First-principles data

Q: What does HSEsol give for alpha-quartz-type GaAsO4 (P3121)?
A: The volume per atom is 13.8 Å3/atom.
When it is measured, the volume is 13.63 Å³/atom (293 K, diffraction).

Q: What does revPBE give for Ag5IO6 (R-3c)?
A: The volume per atom is 14.9 Å3/atom.
In experiments on it, the volume is 13.63 Å³/atom (diffraction).

Task: estimate the BLYP result for VAlTe2O8 (P21/c).
Answer: volume per atom 15.0 Å3/atom
Experimentally, it has a volume of 13.05 Å³/atom (298 K, diffraction).

Task: estimate the rVV10 result for BiCuOSe (P4/nmm).
Answer: volume per atom 18.2 Å3/atom

Q: What does r²SCAN+D4 give for L12 IrMn3?
A: The volume per atom is 13.8 Å3/atom.

Q: What does r²SCAN+D4 give for Nb2Mn4O9 (P-3c1)?
A: The volume per atom is 11.4 Å3/atom.
In the lab, it shows a volume of 11.77 Å³/atom (diffraction).

Task: estimate the vdW-DF-cx result for Cr23C6 (Fm-3m).
Answer: volume per atom 9.8 Å3/atom
As measured, it has a volume of 10.41 Å³/atom (diffraction).

Task: estimate the PBEsol result for zinc blende CuCl.
Answer: volume per atom 18.5 Å3/atom
Experimentally, it has a volume of 19.90 Å³/atom (diffraction).